First-principles data

formula; symmetry; case; lab value; theory; remark; result
La2S2Te; P-3m1; -; -; hybrid DFT (HSE06); -; cell volume per atom 30.2 Å³/atom
Cr2TaNbC4; Imma; Imma order with 46% unlike pairs; -; DFT (r2SCAN); -; "DOS within ~0.4 eV of E_F 0.364 states/eV per atom; spin polarization P close to the Fermi level 25.93 %; highest spin moment of any atom 2.295 Bohr magnetons; energy per atom referenced to the P2/m atomic arrangement 17.05 meV per atom"
orthorhombic HfNiGe; #62; -; -; DFT (r2SCAN); -; formation enthalpy -0.78 eV per atom
Ca4SSe3; Cmmm; -; -; hybrid DFT (HSE06); -; cell volume per atom 25.5 Å³/atom
orthorhombic Au₄NiGa; #65; -; -; MACE-MPA-0 (machine-learned potential); -; "VRH shear modulus G 24.74 GPa; VRH-averaged elastic modulus E 69.76 GPa; VRH Poisson's ratio 0.410; longitudinal wave velocity of the polycrystalline aggregate 3.228 km/s; polycrystalline shear wave velocity 1.263 km/s; Debye characteristic temperature from elastic data 167.9 K"
rhombohedral carbon oxysulfide; #160; at 2 GPa; COS (R3m): highest zone-centre phonon = 2004 cm⁻¹ (film, 65 K, infrared transmission at normal incidence); rVV10; without LO-TO splitting; highest-frequency Γ mode without LO–TO splitting 1959 cm^-1
lead(II) iodide; -; sheet, in-plane ε_xx = ε_yy = +0.5%; -; rSCAN; -; electron affinity 3.91 eV
CaHfNb2O8; I-4m2; -; -; MACE-MPA-0 (machine-learned potential); -; "single-crystal elastic constant C11 216.9 GPa; single-crystal elastic constant C12 72.88 GPa; single-crystal elastic constant C13 87.18 GPa; single-crystal elastic constant C33 273.6 GPa; single-crystal elastic constant C44 -78.75 GPa"
hexagonal ferrous sulfide; #187; at 6 GPa; "FeS (NiAs type, P63/mmc) at ambient pressure: magnetic anisotropy constant = 0.01 MJ/m³; FeS (hexagonal) at ambient pressure: ordered moment = 4 μB (for Fe, neutron diffraction)"; DFT-LDA; not the ground state; "DOS within ~0.2 eV of E_F 1.104 states/eV per atom; average electron speed at the Fermi level 2.254 10⁵ m/s; spin polarization P close to the Fermi level -43.39 %; highest spin moment of any atom 1.531 Bohr magnetons; magnetocrystalline anisotropy per atom (positive favours an easy axis over an easy plane) 0.394 meV per atom; magnetocrystalline anisotropy constant K (K > 0 for an easy axis) 5.410 MJ/m³"
orthorhombic Al₄B₃P₇; #44; cell parameters taken from Al₄B₃As₇; -; DFT (PBEsol); -; B_0 61 GPa
orthorhombic CsRbLi₂SSe; #38; -; -; LAK; doubtful: it includes the strain energy of another functional's geometry; formation enthalpy -1.21 eV per atom
Au2AlGaO4; R-3m; on the lattice of Ag2AlGaO4; -; DFT (r2SCAN); -; "single-crystal elastic constant C33 489.7 GPa; single-crystal elastic constant C44 31.04 GPa; VRH Poisson's ratio 0.339; longitudinal wave velocity of the polycrystalline aggregate 5.329 km/s; polycrystalline shear wave velocity 2.631 km/s; Debye characteristic temperature from elastic data 389.7 K"
orthorhombic NbRe; #65; -; -; mBEEF; -; formation enthalpy -0.17 eV per atom
rhombohedral Cr₃GaTiSe₈; #160; 120-degree spin ordering; -; DFT (PBEsol); -; "highest spin moment of any atom 2.673 Bohr magnetons; magnetic energy difference ΔE vs. the FM-start calculation 29.47 meV per Cr atom"
tetragonal Nb₂VSi₂; #127; -; -; DFT (r2SCAN); -; "mass density 6.500 g/cc; average nearest-neighbour interatomic distance 2.483 Å; a 6.506 Å; c 3.536 Å; mean Nb-site bond distance (CN = 6) 2.618 Å"
orthorhombic rhodium pernitride; #58; -; -; CHGNet 0.3.0 (machine-learned potential); -; cell volume per atom 9.5 Å³/atom
monoclinic TiTaO₄; #13; -; -; N12; doubtful: it includes the strain energy of another functional's geometry; energy per atom referenced to the P21/c atomic arrangement -12.56 meV per atom
hexagonal quicklime; #186; -; CaO (cubic, Fm-3m): refractive index = 1.8396 (single crystal, at 589 nm, 298 K); hybrid DFT (HSE06); -; "lowest photon energy hν with α ≥ 10 μm⁻¹ 5.729 eV; 589 nm reflectivity 7.387 %; index of refraction at 589 nm 1.746; extinction coefficient k at 589 nm 0.000; index of refraction at 193 nm 2.374; extinction coefficient k at 193 nm 0.237"
triclinic Ge₄RuP₄; #1; -; -; WC; -; computed smallest direct gap 1.206 eV
tetragonal Ba₃GeO₄; #123; -; -; MACE-MPA-0 (machine-learned potential); -; "single-crystal elastic constant C44 30.14 GPa; VRH Poisson's ratio 0.270; longitudinal wave velocity of the polycrystalline aggregate 4.305 km/s; polycrystalline shear wave velocity 2.418 km/s; Debye characteristic temperature from elastic data 294.9 K"
tetragonal strontium peroxide; #139; at 9 GPa; -; DFT (PBEsol); doubtful; hole conductivity effective mass (directional harmonic mean) 2.197 m_0
Pb3SnS4; C2/c; -0.5% uniaxial strain along [001]; -; N12; -; cell volume per atom 25.7 Å³/atom
NbCu2Al; P4/mmm; -; -; hybrid DFT (HSE06); -; cell volume per atom 14.0 Å³/atom
cubic tetramanganese nitride; #221; -; volume = 11.57 Å³/atom (diffraction); DFT (PBEsol); doubtful; cell volume per atom 10.0 Å³/atom